DFT results

- ZrNbMo2 in Fm-3m: DFT (PBEsol) orientationally averaged unscreened plasma frequency 8.216 eV, ⟨ρλ⟩ (orientational average) 5.240 10⁻¹⁶ Ω m², Hill-averaged Poisson ratio 0.391, longitudinal wave speed cL in a polycrystal 5.291 km/s, isotropic aggregate VS 2.235 km/s, elastic Debye temperature θD 292.3 K
- rhombohedral antimony, -2.25% equibiaxial strain in (10-10), other strain components zero: DFT (PBEsol) (remark: doubtful) orientationally averaged unscreened plasma frequency 3.087 eV
- fcc Ca in Fm-3m, +2% biaxial strain in the (111) plane: PBE+D4 (remark: doubtful) orientationally averaged unscreened plasma frequency 3.994 eV, in-plane Drude plasma frequency 4.129 eV
- PtCoO2 in R-3m, +4.5% equibiaxial strain in (0001): DFT (PBEsol) orientationally averaged unscreened plasma frequency 4.487 eV, in-plane Drude plasma frequency 5.495 eV, ρ0λ within the basal plane 15.28 10⁻¹⁶ Ω m², E_strain 51.76 meV per atom, average in-plane normal stress (+ tensile, − compressive) 16.76 GPa
- PtCu3 in Pm-3m: DFT (PBEsol) orientationally averaged unscreened plasma frequency 6.620 eV, ⟨ρλ⟩ (orientational average) 8.597 10⁻¹⁶ Ω m²
- C15 LaPt2 in Fd-3m: DFT (PBEsol) orientationally averaged unscreened plasma frequency 3.022 eV, ⟨ρλ⟩ (orientational average) 24.62 10⁻¹⁶ Ω m², Hill-averaged Poisson ratio 0.309, longitudinal wave speed cL in a polycrystal 4.157 km/s, isotropic aggregate VS 2.187 km/s, elastic Debye temperature θD 271.1 K [expt.: Debye temperature = 236 K]
- NaMgGe in P4/nmm: DFT (PBEsol) orientationally averaged unscreened plasma frequency 3.985 eV, in-plane Drude plasma frequency 4.691 eV, ωp ∥ c 1.901 eV, ⟨ρλ⟩ (orientational average) 18.79 10⁻¹⁶ Ω m², ρ0λ within the basal plane 14.01 10⁻¹⁶ Ω m², c-axis resistivity–mean free path product 59.18 10⁻¹⁶ Ω m²
- V3CdN in Pm-3m: DFT (PBEsol) orientationally averaged unscreened plasma frequency 3.471 eV, ⟨ρλ⟩ (orientational average) 8.308 10⁻¹⁶ Ω m², Hill-averaged Poisson ratio 0.389, longitudinal wave speed cL in a polycrystal 6.141 km/s, isotropic aggregate VS 2.619 km/s, elastic Debye temperature θD 380.3 K
- TiMoSi in I41md: DFT (PBEsol) orientationally averaged unscreened plasma frequency 2.759 eV, in-plane Drude plasma frequency 3.002 eV, ωp ∥ c 2.192 eV, ⟨ρλ⟩ (orientational average) 19.69 10⁻¹⁶ Ω m², ρ0λ within the basal plane 17.38 10⁻¹⁶ Ω m², c-axis resistivity–mean free path product 26.84 10⁻¹⁶ Ω m²
- Ti3CdC in Pm-3m: DFT (PBEsol) orientationally averaged unscreened plasma frequency 3.245 eV, ⟨ρλ⟩ (orientational average) 14.08 10⁻¹⁶ Ω m², Hill-averaged Poisson ratio 0.220, longitudinal wave speed cL in a polycrystal 7.090 km/s, isotropic aggregate VS 4.248 km/s, elastic Debye temperature θD 571.1 K
- face-centered tetragonal indium, [001]–[100] shear strain: +1.5%: PW91 (remark: doubtful: the k-mesh, or the interpolation on it, may be too coarse) orientationally averaged unscreened plasma frequency 10.12 eV, ⟨ρλ⟩ (orientational average) 7.331 10⁻¹⁶ Ω m² [expt.: unstrained In (I4/mmm): plasma energy = 10.9 eV (unrestricted Drude plus two-Lorentz fit)]
- NiAs-type SnCu in P63/mmc: DFT (PBEsol) orientationally averaged unscreened plasma frequency 9.021 eV, in-plane Drude plasma frequency 9.489 eV, ωp ∥ c 8.003 eV, ⟨ρλ⟩ (orientational average) 7.068 10⁻¹⁶ Ω m², ρ0λ within the basal plane 6.530 10⁻¹⁶ Ω m², c-axis resistivity–mean free path product 8.462 10⁻¹⁶ Ω m²
- LuAuGe in P63mc, at p = 4 GPa: DFT (PBEsol) orientationally averaged unscreened plasma frequency 1.854 eV, in-plane Drude plasma frequency 2.030 eV, ωp ∥ c 1.438 eV, ⟨ρλ⟩ (orientational average) 70.10 10⁻¹⁶ Ω m², ρ0λ within the basal plane 60.88 10⁻¹⁶ Ω m², c-axis resistivity–mean free path product 100.5 10⁻¹⁶ Ω m²
- L12 yttrium trialuminide: DFT (PBEsol) orientationally averaged unscreened plasma frequency 5.811 eV, ⟨ρλ⟩ (orientational average) 14.05 10⁻¹⁶ Ω m², Hill-averaged Poisson ratio 0.182, longitudinal wave speed cL in a polycrystal 6.697 km/s, isotropic aggregate VS 4.177 km/s, elastic Debye temperature θD 515.2 K